DFT results

- LiAlO2 in P63/mmc: DFT (PBEsol) mean atomic volume 10 A^3/atom; vs experiment: LiAlO2 (P41212): volume 10.43 Å³/atom (345 K, diffraction)
- 9R perovskite BaSiO3: HSE06 hybrid DFT bulk elastic modulus 147 GPa
- LiAl2B6 in P6/mmm: PET-OMAD-S (machine-learned potential) (remark: without LO-TO splitting) highest phonon wavenumber at q = 0 (without LO–TO splitting) 912 1/cm
- TaPt2S2Se4 in P3m1: r2SCAN+rVV10 density of states N(E) averaged over approximately EF ± 0.2 eV 0.258 states/eV per atom
- CdInGaGeN4 in I-4, [100] axis strained uniaxially by -3%: HSE06 hybrid DFT mean atomic volume 13 A^3/atom
- Pb3ZnSTe3 in R3m: PET-OMat-S (machine-learned potential) elastic stiffness c44 1.61 GPa, Poisson's ratio (Voigt–Reuss–Hill average) 0.419
- YIn2AlN4 in P4/mmm: SCAN calculated Eg (direct) 0.677 eV
- hexagonal TaSi2: r2SCAN meta-GGA unit-cell parameter a 4.783 Å, length of lattice vector c 6.555 Å, crystallographic density Dx 9.094 g/cm³, average nearest-neighbor distance 2.567 Å, shortest bond length from Ta to its first coordination sphere 2.604 Å, distance from Ta to its farthest first-shell neighbor 2.832 Å; vs experiment: a = 4.78, c = 6.56 Å (C40), density 9140 kg/m³ (C40)
- Ge3SeS5 in R3: r2SCAN+D3(BJ) calculated Eg (direct) 0.982 eV
- monoclinic BiMnO3 in C2/c, spin-unpolarized: AM05 density of states N(E) averaged over approximately EF ± 0.4 eV 1.033 states/eV per atom
- LaGaB2O6 in R-3: DFT (PBEsol) static relative permittivity 17
- Co2Ti3Al3 in Pmmm, fixed Co2Cu3Al3 cell: r2SCAN meta-GGA density of states N(E) averaged over approximately EF ± 0.2 eV 0.482 states/eV per atom
- C3H5N5 in P21/c, at 4 GPa: rVV10 mean atomic volume 8 A^3/atom; vs experiment: C3H5N5 (P21/c) at ambient pressure: volume 9.01 Å³/atom (298 K, diffraction)
- CoCu4Al2 in I4mm: HSE06 hybrid DFT density of states N(E) averaged over approximately EF ± 0.2 eV 0.307 states/eV per atom, electron spin polarization in an energy window around EF -10.35 %, largest local spin magnetic moment μ_spin 2.178 μ_B
- AgCu4Mg3Zn in Fmm2: r2SCAN meta-GGA ΔEf 0.0 eV/atom
- blue gold (AuIn2): DFT (PBEsol) mean atomic volume 23 A^3/atom; vs experiment: volume 22.91 Å³/atom (diffraction)
- Ti2Nb3Ru5 in P4/mmm: DFT (PBEsol) lowest optical phonon frequency at Γ (imaginary shown as negative) 32.21 1/cm
- PbGeSi4N8 in Pm: GLLB-SC (remark: doubtful) mh* (harmonic average over directions) 2.068 m_0
- K2TeBrCl5 in I4mm: B3PW91 calculated Eg (direct) 3.760 eV
- AgAu in Pmma: HISS calculated energy band gap 0.0 eV
- FeGaAl in I4mm, at 6 gigapascals: PBE0 calculated Eg (direct) 2.171 eV
- ZrMoW in Imma: r2SCAN meta-GGA crystallographic density Dx 11.14 g/cm³, average nearest-neighbor distance 2.843 Å, unit-cell parameter a 5.367 Å, cell parameter along the b axis 5.407 Å, length of lattice vector c 7.620 Å, average nearest-neighbor distance at the 6-coordinate Mo site 2.690 Å
- RbCdCl2Br in P4/mmm: HSE06 hybrid DFT crystallographic density Dx 3.797 g/cm³, average nearest-neighbor distance 2.869 Å, unit-cell parameter a 5.244 Å, length of lattice vector c 5.545 Å, average nearest-neighbor distance at the 12-coordinate Rb site 3.780 Å
- Ru4Cu3Al3 in Cm, biaxially strained by +1.6% in the (001) plane: DFT (PBEsol) density of states N(E) averaged over approximately EF ± 0.2 eV 0.868 states/eV per atom, strain energy Es 4.307 meV atom⁻¹, average of the two in-plane principal stresses (tension taken as positive) 3.416 GPa